DFT results

1. BiSbSe2Te in Cm: rVV10 calculated band gap 0.23 eV [expt.: BiSbSe2Te (alloy, R-3m): band gap = 0.16 eV (300 K, onset of infrared transmittance)]
2. tetragonal SrHfO3, +0.75% biaxial strain in the (110) plane: PBEsol calculated band gap 4.01 eV [expt.: unstrained SrHfO3 (cubic perovskite, Pm-3m): band gap = 6.1 eV]
3. Cs2CaCdBr6 in Fm-3m: mBEEF calculated band gap 3.59 eV
4. monoclinic HgPb2I3Cl in Cm, no. 8: HSE06 (remark: doubtful: it relaxed to a cell whose proportions differ from the given one's by over 8%) calculated band gap 2.90 eV
5. Ag2InBiCl6 in R3, on the lattice of Na2InBiCl6: LAK calculated band gap 3.18 eV
6. orthorhombic ordered Sc0.8In0.2N in Immm, no. 71: r2SCANh calculated band gap 1.62 eV
7. trigonal ordered NbS0.75Se1.25 in P3m1, no. 156, +1.2% uniaxial strain along [1-100]: LDA calculated band gap 0.00 eV
8. NbMoCu6 in P4/mmm: PBEsol+SOC calculated band gap 0.00 eV
9. Zr2S in P63/mmc, -1.5% uniaxial strain along [0001]: r2SCAN+SOC calculated band gap 0.00 eV
10. LiSrSb in P63/mmc: HSE06 calculated band gap 1.36 eV
11. tetragonal Sc2AlN3 in I4/mmm, no. 139: LDA calculated band gap 0.16 eV
12. rhombohedral MoSTe in R3m, no. 160: evGW0@r2SCAN calculated band gap 0.90 eV
13. PdNO2Cl6 in Cmmm, at 1.5 GPa: HSE06+D3(BJ) calculated band gap 0.00 eV
14. orthorhombic Ga2Al2N3P in Cmm2, no. 35, +1% biaxial strain in the (001) plane: LDA calculated band gap 0.30 eV
15. rhombohedral ordered MgIn1.5Al0.5O4 in R-3m, no. 166: GW (G0W0 from r2SCAN) calculated band gap 4.12 eV
16. rhombohedral Hg7Se6Te in R3m, no. 160, on the lattice of Cd7Se6Te: PBEsol calculated band gap 0.00 eV
17. orthorhombic Li2Pd3O4 in Immm, no. 71: HSE06 calculated band gap 1.85 eV
18. alpha-GeTe in R3m, no. 160, -1% uniaxial strain along [1-100]: GLLB-SC calculated band gap 0.69 eV [expt.: unstrained GeTe (R3m): optical gap = 0.8 eV (crystalline, approximate absorption edge, probably Burstein-shifted above the true gap)]
19. tetragonal AuCuAl2Se4 in I-4, no. 82, +1.12% shear strain between [100] and [001]: PBEsol calculated band gap 0.53 eV
20. trigonal Al6P2As3Sb in P3m1, no. 156: HISS calculated band gap 1.35 eV
21. VBr2 in P-3m1: HSE06+D3(BJ) calculated band gap 3.82 eV
22. CuNbO3 in C2/m, +2% biaxial strain in the (001) plane, other dimensions held: r2SCANh calculated band gap 1.91 eV [expt.: unstrained CuNbO3 (monoclinic, C2/m): band gap = 2.0 eV]
23. YBiO2I2 in P4mm, +2% biaxial strain in the (001) plane: evGW@r2SCAN calculated band gap 3.36 eV
24. orthorhombic VHf2NbC4 in Pmmm, no. 47: HSE06 calculated band gap 0.00 eV